First-principles data

Crystal; Space group; Case; Method; Remark; Result; expt.
tetragonal Co₂NNiPt; P4/mmm, #123; under 10 GPa; DFT-PBEsol; -; bulk modulus 304 GPa; -
C54H58Ge2; P-1; -; rVV10; -; energy of formation -0.10 eV per atom; -
rhombohedral GaIrTe₈V₃; R3m, #160; -; TM; -; net moment 0.12 μB per atom; -
tetragonal Cl₅MoORb₂; I4mm, #107; -; DFT-PBEsol; -; net moment 0.11 μB per atom; -
rhombohedral Co₅Ir₂; R3̄m, #166; biaxial ε_∥ = +1.5%, (0001) plane; DFT-PBEsol; -; strain normal to the (0001) plane -0.845 %; -
monoclinic O₉Si₄Sn; C2, #5; under 1.5 GPa; G0W0+BSE; -; "binding energy of the lowest direct exciton 0.748 eV; energy of the lowest bright exciton 4.722 eV; refractive index at 589 nm with excitons 1.899"; -
Mo6Al7; R-3m; -; DFT-PBEsol; -; bulk modulus 181 GPa; -
monoclinic Cd₂O₈SnTi₂; C2/m, #12; -; HSE06+BSE; -; "binding energy of the lowest direct exciton 0.976 eV; energy of the lowest bright exciton 3.699 eV; refractive index at 589 nm with excitons 2.205"; -
hexagonal BiHfPd; P6̄2m, #189; -; DFT (LDA); -; calculated band gap 0.00 eV; -
La4IrO7; C2/m; at 4 GPa; DFT-r2SCAN; -; "longest distance from O to its first shell of neighbours 2.505 Å; change in volume -3.059 %"; -
orthorhombic Br₃F; Cmc2₁, #36; under 4 GPa; HSE06+D3; -; "calculated smallest direct gap 2.890 eV; hole mass (harmonic mean over directions) 1.525 m_e"; -
orthorhombic MgS₄TeZn₄; Imm2, #44; -; DFT-PBEsol; -; energy of formation -0.79 eV per atom; -
C3Cl3BrN2S3; P21/m; -; r2SCAN+D3(BJ)+SOC; -; energy of formation 0.12 eV per atom; -
cubic AuCr₂Se₄; Fd3̄m, #227; -; N12; -; "density of states within about 0.4 eV of the Fermi level 0.389 states/eV per atom; spin polarisation near the Fermi level 59.02 %; largest spin moment on one atom 2.688 μB"; -
cubic CoGeMn₂; F4̄3m, #216; under 16 GPa; DFT-r2SCAN; doubtful; "density of states within about 0.2 eV of the Fermi level 0.477 states/eV per atom; mean Fermi velocity 2.509 10⁵ m/s; spin polarisation near the Fermi level 99.95 %; largest spin moment on one atom 3.141 μB"; -
cubic P₄Sn₃; P4̄3m, #215; (111) in-plane biaxial strain of +1.6%, no out-of-plane cell relaxation; DFT-HSE06; -; calculated band gap 1.46 eV; -
rhombohedral AgGdS₂; R3̄m, #166; -; DFT-PBEsol; -; "density 6.661 g/cm³; mean distance to the nearest neighbour 2.746 Å; lattice constant a 4.027 Å; lattice constant c 17.54 Å; mean distance from the Ag site to its 6 nearest neighbours 2.745 Å"; -
Cu2HgPbS2Te2; Fmm2; on the lattice of Cu2HgGeS2Te2; optB88-vdW; -; calculated band gap 0.00 eV; -
rhombohedral Mg₄O₇Zn₃; R3̄m, #166; ordered, space group R3̄m, 29% unlike pairs; rigid-ion Morse (force field); -; volume 9.3 Å³ per atom; -
CuIn2BiSe2; I-4m2; -; r2SCAN+SOC; -; energy of formation -0.32 eV per atom; -
cubic Al₂Ru; Fm3̄m, #225; with the lattice vectors of PtAl₂; DFT-HSE06; -; calculated band gap 0.00 eV; unstrained Al2Ru (Fddd): band gap = 0.3 eV (polycrystal, 95% dense, Arrhenius fit of resistivity above 500 K)
tetragonal O₆Ru₂V; P4₂/mnm, #136; -; PET-OMat-S (machine-learned potential); "doubtful: it relaxed to a cell whose proportions differ from the given one's by over 8%; without LO-TO splitting"; top optical phonon 629 cm⁻¹; -
trigonal Al₃Ga₅SSe₇; P3m1, #156; under +1.5% shear between [112̄0] and [0001]; r2SCAN+D3(BJ); -; mean electron mass 0.28 electron masses; -
monoclinic Ag₃AsO₄; C2/c, #15; -; BEEF-vdW; doubtful: it includes the strain energy of another functional's geometry; energy of formation -0.68 eV per atom; Ag3AsO4 (P-43n): formation enthalpy = -634.6 kJ/mol